Calculated properties

Calculations on ZnSnSSe [No. 187] with optB88-vdW yield a formation energy of -0.42 eV/atom.
Calculations on CuLaOSe [No. 129] (biaxial ε_∥ = -1%, (110) plane) with GGA-PBE (remark: doubtful) yield a strain normal to the (110) plane of 0.859 %.
With LDA, we obtain for alpha-LiFeO2-type InLiO2 (ε_[001] = +2%, uniaxial) an energy relative to the unstrained cell of 0.600 meV/atom and a uniaxial stress, positive in tension of 1.167 GPa.
Calculations on Fe2VTi [No. 123] (biaxial ε_∥ = +2%, (001) plane) with GGA-PBEsol (remark: doubtful) yield an energy relative to the unstrained cell of 9.369 meV/atom.
Calculations on TiSr2GeO6 [No. 225] with SevenNet-l3i5 (machine-learned potential) yield a bulk modulus of 168 GPa.
With PBE+D3(BJ), we obtain for GeSiCSn [No. 156] (+3.6% [0001] uniaxial strain, lateral dimensions fixed) a density of states within about 0.2 eV of the Fermi level of 0.092 states/eV per atom, an energy relative to the unstrained cell of 16.64 meV/atom and a uniaxial stress, positive in tension of 7.407 GPa.
Calculations on FeCo2Si6 [P-3m1] with GGA-PBE yield a density of states within about 0.2 eV of the Fermi level of 0.520 states/eV per atom.
With HSE06@PBE, we obtain for GaPb2SbO6 [No. 123] a computed band gap of 1.85 eV.
With rVV10, we obtain for TiC [P3m1] a density of 4.343 g/cm³, a mean distance to the nearest neighbour of 1.917 Å, a lattice constant a of 2.922 Å, a lattice constant c of 9.288 Å and a mean distance from the Ti site to its first shell of neighbours of 2.043 Å. In the lab, TiC (cubic, Fm-3m) shows a density of 4.94 g/cm³ (single crystal, 298 K).
With GGA-PBE, we obtain for a 2D form of Ga5AlSe6 (+1.5% in-plane biaxial strain) a mean distance to the nearest neighbour of 2.486 Å, a height between the outermost atoms of 4.796 Å, a shortest distance from Ga to its first shell of neighbours of 2.482 Å and a longest distance from Ga to its first shell of neighbours of 2.539 Å.
With GGA-PBE, we obtain for SnSi2CGe2 [No. 156] (remark: doubtful: it includes the strain energy of another functional's geometry) a formation energy of 0.51 eV/atom.
With PET-OMat-S (machine-learned potential), we obtain for CoNi7SiGe7 [Cm] a bulk modulus of 140 GPa.
Calculations on AlTaO4 [Pnc2] with HSE06@PBE yield a computed smallest direct gap of 5.859 eV.
Calculations on NiCoSi2 [No. 4] (ε_[001] = +1%, uniaxial) with GGA-PBE yield a density of states within about 0.2 eV of the Fermi level of 0.416 states/eV per atom, an energy relative to the unstrained cell of 0.632 meV/atom and a uniaxial stress, positive in tension of 1.941 GPa.
Calculations on Na4SrS2F2 [P4/mmm] with r2SCAN+D3(BJ) yield a mean electron effective mass of 0.54 m_e.
With Stillinger-Weber (force field), we obtain for wurtzite ZnTe [No. 186] (under 4 GPa) a volume of 26.6 Å³/atom. Measurements on ZnTe (P63mc) at ambient pressure find a volume of 27.59 Å³/atom (diffraction).